Calculated properties

[DFT (LDA)] Ba2O6SnZr (Fm-3m, no. 225): volume = 14.0 Å³/atom
[r2SCAN+rVV10] L12 Pd3Ti (Pm-3m, no. 221), ε_biax = -0.75% in the (111) plane: volume = 14.5 Å³/atom; vs experimental value: unstrained Pd3Ti (Pm-3m): volume 13.94 Å³/atom (diffraction)
[optB88-vdW] S2W (R-3m, no. 166): volume = 18.3 Å³/atom; vs experimental value: S2W (R3m): volume 17.74 Å³/atom (diffraction)
[DFT-PBEsol] HgMgSe2 (P3m1, no. 156): volume = 27.5 Å³/atom
[DFT-PBEsol] GeRu10Si (C2/m, no. 12): volume = 13.4 Å³/atom
[MACE-MPA-0 (machine-learned potential)] Au2GaMn (Fm-3m, no. 225), -1.2% uniaxial deformation along [110]: volume = 16.7 Å³/atom
[Stillinger-Weber (force field)] CdHgSTe (Pmm2, no. 25), ε_biax = +1.6% in the (001) plane: volume = 29.5 Å³/atom
[r2SCAN+D3(BJ)] SrZnO2 (R-3m), at 3 GPa: volume = 17.7 Å³/atom; vs experimental value: SrZnO2 (Pnma) at ambient pressure: volume 13.90 Å³/atom (diffraction)
[SG4] AlAsGa6Sb6 (Imm2, no. 44), +0.5% uniaxial deformation along [100]: volume = 27.6 Å³/atom
[DFT (r2SCAN)] AsGaIn5P5 (P3m1, no. 156), ε_biax = -1% in the (11-20) plane: volume = 24.9 Å³/atom
[DFT (r2SCAN)] Al3B2GaSb6 (P3m1, no. 156): volume = 25.5 Å³/atom
[PET-OMAD-S (machine-learned potential)] Ge3Se4O2 (P1), -1.2% biaxial strain in the (010) plane: volume = 22.3 Å³/atom